At the r2SCAN level, Ag2 Al5 Sr1 (Immm, No. 71) shows an a-axis length of 4.177 Å, a cell length b of 7.498 Å and a unit cell dimension c of 10.12 Å.
According to r2SCAN, Mg6CdZnS8 (P4/mmm) has an a-axis length of 5.235 Å and a unit cell dimension c of 10.42 Å.
At the r2SCAN level, a Ca substitutional on Sr in Ba1 Ge1 Rh1 Sr1 (R3m, No. 160) (sublattice concentration 1/7) shows an a-axis length of 4.340 Å, a unit cell dimension c of 25.73 Å, an average distance from the impurity site to the 6 nearest atoms of 3.087 Å and a ΔV/V (per-atom volumes) of -0.759 %.
According to r2SCAN, indium arsenate (I4$_{1}$/amd, No. 141) has an a-axis length of 6.847 Å and a unit cell dimension c of 6.227 Å.
According to r²SCAN+D3(BJ), Ru substituting for Si in CdI2-type SiS2 (P-3m1) (1 in 9) has an a-axis length of 3.301 Å, a unit cell dimension c of 5.770 Å, an average distance from the impurity site to the 6 nearest atoms of 2.353 Å and a ΔV/V (per-atom volumes) of 0.267 %.
At the HSE06 level, Be1 Cd3 Te4 (I$\bar{4}$2m, No. 121) shows an a-axis length of 6.331 Å, a unit cell dimension c of 12.58 Å, a density of 5.644 g/cc, an average nearest-neighbour interatomic distance of 2.605 Å and a min. internuclear distance of 2.466 Å.
At the r2SCAN level, Ge3 Si6 Sn1 (Imm2, No. 44) shows an a-axis length of 3.963 Å, a cell length b of 3.963 Å and a unit cell dimension c of 28.19 Å.
In the lab, Cl6 Li1 Lu1 Rb2 (Fm-3m) shows a = 10.269 Å (elpasolite (cubic K2NaAlF6 type), powder X-ray diffraction). According to r2SCAN, Cl6 Li1 Lu1 Rb2 (Fm$\bar{3}$m, No. 225) has an a-axis length of 10.25 Å.
At the r2SCAN level, Fe substituting for Ni in SrNi2F6 (P-31m) (1 in 6) shows an a-axis length of 5.275 Å, a unit cell dimension c of 5.212 Å, an average distance from the impurity site to the 6 nearest atoms of 2.063 Å and a ΔV/V (per-atom volumes) of 0.999 %.
At the PBEsol level, Ba1 Cu1 Lu1 S3 (Cmcm, No. 63) shows an a-axis length of 3.919 Å, a cell length b of 13.33 Å, a unit cell dimension c of 9.941 Å, a density of 6.036 g/cc, an average nearest-neighbour interatomic distance of 2.502 Å and an average distance between Cu and its 4 nearest neighbours of 2.332 Å.
According to r2SCAN, Cu4 Rh3 (I4/mmm, No. 139) has an a-axis length of 2.682 Å and a unit cell dimension c of 24.41 Å.
As measured, KTlCl4 (I41/a) has a = 6.892, c = 15.327 Å (diffraction). At the HSE06 level, KTlCl4 (I41/a) shows an a-axis length of 7.019 Å, a unit cell dimension c of 15.70 Å, a density of 3.309 g/cc, an average nearest-neighbour interatomic distance of 2.580 Å and a min. internuclear distance of 2.446 Å.